DFT results

## orthorhombic Co$_4$Pd$_3$Ni (Immm)
SevenNet-l3i5 (machine-learned potential) results
volume: 12.6 Å³ per atom

## tetragonal CaMgNiGa$_2$ (P4/mmm)
PET-OMat-S (machine-learned potential) results
volume: 20.4 Å³ per atom

## orthorhombic HfMoZr$_2$Si$_4$ (Pmmm)
r2SCAN results
density: 6.983 g/cm³
mean distance to the nearest neighbour: 2.657 Å
lattice constant a: 3.748 Å
lattice constant b: 4.741 Å
lattice constant c: 7.619 Å
mean distance from the Zr site to its 14 nearest neighbours: 3.031 Å

## monoclinic C$_4$HN$_5$ (P2$_1$/c), +0.5% [100] uniaxial strain
PET-OMAD-S+D3(BJ) (machine-learned potential) results
volume: 12.1 Å³ per atom
expt.: unstrained C4HN5 (P21/c): volume = 12.52 Å³/atom (110 K, diffraction)

## rhombohedral MgZn$_3$C$_4$N$_8$ (R$\bar{3}$m)
BEEF-vdW results
bulk modulus: 100 GPa

## orthorhombic Sn$_2$GePb$_5$ (Imm2)
r2SCAN+SOC results
volume: 37.8 Å³ per atom

## tetragonal Sc$_4$ZrFe$_5$ (P4/mmm), under 4 GPa
r2SCAN+rVV10 results
remark: doubtful
net magnetic moment: 0.74 μB per atom

## cubic TaRu$_2$In (Fm$\bar{3}$m), applied [110]–[001] shear of +4.5%
r2SCAN results
remark: doubtful: the average over energy may be far from the value at the Fermi level itself, and can even change the other way
density of states within about 0.2 eV of the Fermi level: 0.109 states/eV per atom

## Cu (Fm-3m)
HSE03 results
density of states within about 0.2 eV of the Fermi level: 0.235 states/eV per atom
mean Fermi velocity: 14.05 10⁵ m/s

## Pb$_2$SeTe, ultrathin sheet, lattice parameters set to Sn$_2$SeTe values
sX-LDA results
remark: doubtful
ionization potential: 4.52 eV

## Y3AlTe6 (R-3)
PBEsol results
calculated band gap: 0.22 eV

## rhombohedral Hf$_2$PtTe$_6$ (R$\bar{3}$)
SCAN results
remark: doubtful: it includes the strain energy of another functional's geometry
formation energy: -0.67 eV per atom